DFT results

| crystal | symmetry | system | functional | remark | theoretical E_gap [eV] | experimental value |
|---|---|---|---|---|---|---|
| orthorhombic Fe2CoPt | Amm2 | - | PBE | - | 0.00 | - |
| hexagonal GeZnSSe | P-6m2 | external pressure of 3 GPa | GLLB-SC | - | 0.57 | - |
| orthorhombic AlPb2TaO6 | Pmm2 | in the ScPb2TaO6 lattice | HSE06 | - | 3.75 | - |
| orthorhombic CsBaI3 | Pnma | - | PBEsol | - | 3.61 | - |
| monoclinic Nb3AsP2 | C2 | (100) plane strained biaxially by +2.4% | PBE | - | 0.00 | - |
| 4H-elemental silicon | - | (11-20) plane strained biaxially by +3% | GW (G0W0@PBE) | - | 0.80 | unstrained Si (diamond-type): band gap = 1.1 eV (indirect) |
| rhombohedral NaBrF2 | R-3m | - | PBEsol | - | 2.57 | - |
| tetragonal ordered Fe2Sb0.5As0.5 | P4mm | - | r²SCAN+rVV10 | - | 0.00 | - |
| rhombohedral AuInSSe | R3m | - | LDA | - | 0.00 | - |
| cubic magnesium monosulfide (MgS) | Fm-3m | in the MgSe lattice | B3LYP | - | 3.73 | - |
| hexagonal Ag4In | P-6m2 | - | PBE+D4 | - | 0.00 | - |
| trigonal ordered Mg0.5Zn0.5O | P3m1 | (0001) plane strained biaxially by +3% | PBE+D3(BJ) | - | 1.77 | Mg0.5Zn0.5O (alloy, P63mc): band gap = 4.5 eV (film) |
| trigonal ordered Cd0.5Zn0.5S0.5Se0.5 | P3m1 | under biaxial strain of +3% in the (11-20) plane, other dimensions fixed | PBE | - | 0.45 | Cd0.5Zn0.5S0.5Se0.5 (wurtzite, P63mc): band gap = 2.43 eV (film, 300 K, optical transmission) |
| tetragonal TlScF4 | P4/mmm | uniaxially strained by +3% along [001] | PBE | - | 4.37 | - |
| trigonal CoAg2Al | P3m1 | non-spin-polarized | r2SCAN | - | 0.00 | - |
| gamma-lithium orthoarsenate | - | (001) plane strained biaxially by +1.5% | PBEsol | - | 4.04 | - |
| fluorite-type CoSi2 | Fm-3m | +3% shear strain between [001] and [110] | PBE | - | 0.00 | - |
| tetragonal CaSnZr2O6 | P4/mmm | - | PBE | - | 2.61 | - |
| orthorhombic Hf3Si3N8 | Imm2 | - | GLLB-SC | - | 3.17 | - |
| orthorhombic MnNiF4 | Cmmm | uniaxially strained by -0.8% along [100] | PBEsol | - | 0.53 | - |
| rhombohedral ScBi2FeO6 | R3 | - | r2SCAN | not the ground state | 1.95 | - |
| tetragonal TaMoN | P4/nmm | under biaxial strain of -2.25% in the (110) plane, other dimensions fixed | r2SCAN | - | 0.00 | - |
| tetragonal LiPN2 | I-42d | (001) plane strained biaxially by -1.5% | GW (G0W0@PBE) | - | 5.27 | - |
| orthorhombic TaRe | Cmmm | - | LDA | - | 0.00 | - |